Q: What does PBE+D3(BJ) give for WMoSe4 (space group Pmma) (+1% biaxial strain in the (100) plane)?
A: The static ε_r is 14.1.

Task: estimate the PBE result for α-CsCl (space group Pm-3m).
Answer: static ε_r 10.0
Experimentally, it has a static permittivity of 7.2 (infrared reflectivity oscillator fit).

Q: What does PBEsol give for SnGe3O8 (space group P2, monoclinic) ([001] axis strained by +2%, remaining dimensions unchanged)?
A: The static ε_r is 15.4.

Task: estimate the PBEsol result for MgO (magnesium oxide) (space group F-43m, cubic).
Answer: static ε_r 5.9
Measurements on MgO (Fm-3m) find a static permittivity of 9.65 (298 K, dielectric measurement).